DFT results

Q: What does r²SCAN+D4 give for GeTe (germanium(II) telluride) in P63mc?
A: The atomic volume is 30 Å³ per atom.
Experiment gives GeTe (Fm-3m) a volume of 27.27 Å³/atom (diffraction).